Calculated properties

| Compound | Symmetry | Method | Remark | Result | observed |
|---|---|---|---|---|---|
| FeOCl·2H2O | P1 | r2SCAN | - | magnetic moment 0.0 μB per atom | - |
| KPbP | P6_3mc, no. 186 | r2SCAN+rVV10 | - | magnetic moment 0.0 μB per atom | - |
| PbCuF6 | P-1, no. 2 | PBE | - | magnetic moment 0.1 μB per atom | - |
| Sr2Ag2C12Se3 | P3, no. 143 | r2SCAN+rVV10 | - | shear modulus G 54.1 GPa; Young's modulus 136 GPa | - |
| NaCr5S8 | P2/m, no. 10 | r2SCAN | - | volume 18 A^3/atom | - |
| PbSnF8 | I-4m2, no. 119 | r2SCAN+rVV10 | - | E_f -2.4 eV atom⁻¹ | - |
| La2Yb7As6 | R-3, no. 148 | PBE | - | volume 27 A^3/atom | - |
| La5Bi3Br | P6_3/mcm, no. 193 | r2SCAN | - | volume 32 A^3/atom | volume = 31.03 Å³/atom (diffraction) |
| Pr2WN4 | Fd-3m | r2SCAN | 4f moments left out | magnetic moment 0.0 μB per atom | - |
| CsYCoS3 | Cmcm, no. 63 | r2SCAN+rVV10 | - | calculated band-gap energy 1.0 eV | - |
| Pb2CdWO6 | Pmn2_1, no. 31 | r2SCAN+rVV10 | - | magnetic moment 0.0 μB per atom | - |
| K3Ni2F8 | Amm2 | r2SCAN+U | - | density 3.55 g/cm³; energy above the convex hull of competing phases 21 meV per atom | - |